Al2Cr4O9 [No. 165], ion: O, by: vacancy, directions: 1 by HSE06 (on a learned potential's structures, which DFT didn't relax again where its forces were small, with any size correction from that potential's own relaxations, and in HSE06's lattice) (remark: here with no correction for the supercell's size) => HSE06 hybrid-functional diffusion barrier of oxygen vacancies along the easiest route 1.98 eV
GeS [P21/m] by HSE06 hybrid DFT => calculated Eg (direct) 1.00 eV, calculated band gap including spin-orbit coupling 0.79 eV; vs lab value: GeS (Pnma): smallest direct gap 1.59 eV (single crystal, 295 K, photoreflectance); GeS (orthorhombic, Pnma): band gap 1.74 eV (4.2 K)
Hf14Ru20Ga11 [No. 87] by r2SCAN meta-GGA => magnetic moment per atom 0.00 μ_B/atom
LuWO4 [No. 13] by r2SCAN+U => E_f(V_O) at the surface 5.10 eV
Sr23HgZr4O32 [Cmmm] by PBE0 => magnetic moment per atom 0.00 μ_B/atom
CdTe [No. 61] by r2SCAN+rVV10 => magnetic moment per atom 0.00 μ_B/atom
La6Co11Ga3 [I-42m] by a learned potential, on slabs that it relaxed and DFT didn't => ⟨γ⟩_Wulff (MLIP-relaxed slabs, not DFT-relaxed) 1.38 J m⁻², fractional contribution of the dominant facet family to the Wulff surface area, using MLFF-relaxed rather than DFT-relaxed slabs 29 %, flatness of the Wulff polyhedron based on surface slabs relaxed only with a machine-learned force field 1.38, elongation of the equilibrium crystal shape from slabs relaxed with a machine-learned potential rather than DFT 1, sphericity Ψ of the Wulff construction from slabs optimized with a machine-learned interatomic potential and not with DFT 0.94
GaB2 [No. 191] by r2SCAN+rVV10 => mass per unit volume 5.44 g/cc, formation energy with respect to competing phases 388 meV/atom, cohesive energy (E_coh) 4.82 eV atom⁻¹, density of states at the Fermi level 0.15 per eV per atom
BaCu16Hg7Ge8S32 [No. 111] by r2SCANh => mass per unit volume 5.36 g/cc, formation energy with respect to competing phases 19 meV/atom
Nb32Ge15B [No. 8] by r2SCAN meta-GGA => K0 189 GPa
Cs2Th5Sb6 [No. 166] by r2SCAN+rVV10 => atomic volume 39.4 Å³/atom
Nb2BC [No. 63] by r2SCAN+rVV10 => K0 277 GPa
BiGaS3 [No. 6] by r2SCAN+rVV10 => ΔEf -0.62 eV atom⁻¹
Co2NiPt3 [Cmmm], (132) surface by r2SCAN meta-GGA => DFT-r2SCAN adsorption energy of atomic oxygen 0.27 eV
Ce3CdAlS7(10-10) surface [No. 173] by r2SCAN meta-GGA (remark: on (10−10), C next to Cd, H to Cd and S) => Ea(CH4* dissociation, r2SCAN) 1.62 eV, Ea(CH4(g) dissociative adsorption, r2SCAN) 1.43 eV, ETS for CH4 dissociation in r2SCAN 1.43 eV
Ca6MnO8 [No. 225] by HSE06 hybrid DFT (remark: the magnetic order is undecided) => maximum magnetic moment on an individual atom 2.76 μ_B, magnetic polarization J 0.00 T, energetic preference for ferromagnetism over the lowest-lying alternative ordering -1 meV per magnetic atom
Si5C5H2 [No. 156], gap: HSE06, wavelength: 589, thickness: 500 by r2SCAN with independent particles and HSE06's gap, where absorption reaches 1 per μm (remark: by direct transitions alone, 2.49 eV above the indirect gap) => optical absorption edge taken at α = 1 μm⁻¹ 5.35 eV
Pr4MgNi [F-43m], (211) surface, no spin by r2SCAN meta-GGA => surface formation energy 0.95 J m⁻²
WSi2N4 [No. 160] by r2SCAN+rVV10 => atomic volume 10.3 Å³/atom
LuHfTaO6 [No. 33] by HSE06 hybrid DFT => ΔEf -3.42 eV atom⁻¹
BaLa2O4 [No. 227] by r2SCAN meta-GGA => K0 93 GPa
Cs12Zn5GeSe12 [P1] by r2SCAN+rVV10 => mass per unit volume 4.53 g/cc, formation energy with respect to competing phases 46 meV/atom, cohesive energy (E_coh) 3.00 eV atom⁻¹
Ba18Bi11O44(PO4) [No. 1] by r2SCAN meta-GGA => atomic volume 17.9 Å³/atom
TmHfN2(001) surface [No. 141] by r2SCAN meta-GGA => surface formation energy 1.56 J m⁻²